DFT results

| formula | space group | system | experiment | method | remark | result |
|---|---|---|---|---|---|---|
| Bi2Sr5OTe | P4/mmm | external pressure of 3 GPa | - | DD-PBE0 | - | theoretical Eg 1.09 eV |
| β-Ni4Mo | - | - | band gap = 0 eV (metallic, no gap) | LDA | - | theoretical Eg 0.00 eV |
| AlGaSe2 | P-6m2 | - | - | r²SCAN+rVV10 | - | theoretical min. direct gap 1.806 eV |
| Ca5Ga4Pb | P4/mmm | - | - | HISS+SOC | - | theoretical Eg 0.00 eV |
| Al2PdFe | P4/mmm | cell parameters taken from FeNiAl2 | - | EAM (force field) | - | minimum optical phonon frequency ω_min at the Γ point (imaginary modes negative) 145.8 cm-1 |
| CuNb2 | I4/mcm | - | - | r2SCAN | - | average volume per atom 16.0 Å^3/atom |
| YHCl2 | P6_3/mmc | uniaxial strain ε = -0.5% along [1-100] | - | HSE06+D3(BJ) | doubtful: the result may have an error that comes from the set-up or the analysis | effective mass of electrons 0.94 m_0 |
| Co2Pd2Pt3 | Imm2 | - | - | PBEsol+DMFT | - | long-time d-shell moment in the paramagnet (maximum over sites) 1.691 μB; largest instantaneous d-shell moment m_inst 1.938 μB; ratio of the quasiparticle effective mass to the band mass 3.378 |